Calculated properties

Experiment gives Ga2O3 (C2/m) a highest zone-centre phonon of 767 cm⁻¹ (at room temperature, by Raman scattering, on a single crystal). bixbyite Ga2O3 was studied in r2SCAN+D3(BJ) (remark: without LO-TO splitting), where its maximum zone-center phonon frequency (no LO-TO splitting) equals 731 cm⁻¹.
Al3PtTa2 in #156 was studied in DFT (PBEsol) (remark: without LO-TO splitting), where its maximum zone-center phonon frequency (no LO-TO splitting) equals 352 cm⁻¹.
Within r2SCAN meta-GGA, TiAgF6 in P-1 (+1.5% biaxial strain in the (001) plane, other dimensions held) (remark: without LO-TO splitting) is found to have a maximum zone-center phonon frequency (no LO-TO splitting) of 629 cm⁻¹.
Within MACE-MPA-0 (machine-learned potential), Ag2HgGeS2Te2 in C2 (-3% uniaxial strain along [010]) (remark: without LO-TO splitting) is found to have a maximum zone-center phonon frequency (no LO-TO splitting) of 303 cm⁻¹.
Within PET-OMat-S (machine-learned potential), CuRuHf2 in #225 (remark: without LO-TO splitting) is found to have a maximum zone-center phonon frequency (no LO-TO splitting) of 149 cm⁻¹.
Ga3Al3P2Sb4 in P3m1 (on the lattice of Ga3Al3As2Sb4) was studied in r2SCAN meta-GGA (remark: without LO-TO splitting), where its maximum zone-center phonon frequency (no LO-TO splitting) equals 405 cm⁻¹.
ZnCuYLa in #99 was studied in MACE-MPA-0 (machine-learned potential) (remark: without LO-TO splitting), where its maximum zone-center phonon frequency (no LO-TO splitting) equals 126 cm⁻¹.
TiP2O6F2 in P-3m1 (+1.5% biaxial strain in the (0001) plane) was studied in HSE06+D3 (remark: without LO-TO splitting), where its maximum zone-center phonon frequency (no LO-TO splitting) equals 1161 cm⁻¹.
Within r2SCAN meta-GGA, Ga2InCo4Mn in #47 (remark: doubtful; without LO-TO splitting) is found to have a maximum zone-center phonon frequency (no LO-TO splitting) of 295 cm⁻¹.
AlScN2 in #26 was studied in DFT (PBEsol) (remark: without LO-TO splitting), where its maximum zone-center phonon frequency (no LO-TO splitting) equals 745 cm⁻¹.
BaOsAsO6 in P312 was studied in r2SCAN meta-GGA (remark: not the ground state; without LO-TO splitting), where its maximum zone-center phonon frequency (no LO-TO splitting) equals 731 cm⁻¹.
Mg3BN3 in #194 (-1.5% uniaxial strain parallel to [1-100]) was studied in r2SCAN meta-GGA (remark: without LO-TO splitting), where its maximum zone-center phonon frequency (no LO-TO splitting) equals 1852 cm⁻¹.
CuBiO4 in #65 (biaxial ε_∥ = +1%, (001) plane) was studied in r2SCAN meta-GGA (remark: without LO-TO splitting), where its maximum zone-center phonon frequency (no LO-TO splitting) equals 587 cm⁻¹.
When HfS2 (P-3m1) is measured, the highest zone-centre phonon is 340.2 cm⁻¹ (1T, 300 K, Raman scattering). Within optB88-vdW, 1T-HfS2 (remark: without LO-TO splitting) is found to have a maximum zone-center phonon frequency (no LO-TO splitting) of 331 cm⁻¹.
PdNiLaAs2 in #119 was studied in DFT (PBEsol) (remark: without LO-TO splitting), where its maximum zone-center phonon frequency (no LO-TO splitting) equals 237 cm⁻¹.
Within r2SCAN+rVV10, PtHfS2Se2 in #12 (remark: without LO-TO splitting) is found to have a maximum zone-center phonon frequency (no LO-TO splitting) of 315 cm⁻¹.
InZnAu4La in #119 was studied in DFT (PBEsol) (remark: without LO-TO splitting), where its maximum zone-center phonon frequency (no LO-TO splitting) equals 206 cm⁻¹.
Within r2SCAN meta-GGA, hexagonal Mn3Ge in P63/mmc (remark: without LO-TO splitting) is found to have a maximum zone-center phonon frequency (no LO-TO splitting) of 275 cm⁻¹.
Within HSE06 hybrid DFT, Mo2SrSi2C in #123 (+1.2% shear deformation between [100] and [001]) (remark: without LO-TO splitting) is found to have a maximum zone-center phonon frequency (no LO-TO splitting) of 547 cm⁻¹.
Within r2SCAN+rVV10, PbAt2 in #186 (-1.2% uniaxial strain parallel to [11-20]) (remark: without LO-TO splitting) is found to have a maximum zone-center phonon frequency (no LO-TO splitting) of 112 cm⁻¹.
ZrSn2S3Se3 in P3m1 (+1% biaxial strain in the (0001) plane, other dimensions held) was studied in rVV10 (remark: without LO-TO splitting), where its maximum zone-center phonon frequency (no LO-TO splitting) equals 294 cm⁻¹.
Within DFT-LDA, MgCa2BaO in #123 (in the BaSr2MgO lattice) (remark: without LO-TO splitting) is found to have a maximum zone-center phonon frequency (no LO-TO splitting) of 223 cm⁻¹.
Within DFT (PBEsol), Ba3SiO in #74 (remark: without LO-TO splitting) is found to have a maximum zone-center phonon frequency (no LO-TO splitting) of 310 cm⁻¹.
Within MACE-MPA-0 (machine-learned potential), Sn6STe5 in P-3m1 (on the lattice of Pb6STe5) (remark: without LO-TO splitting) is found to have a maximum zone-center phonon frequency (no LO-TO splitting) of 174 cm⁻¹.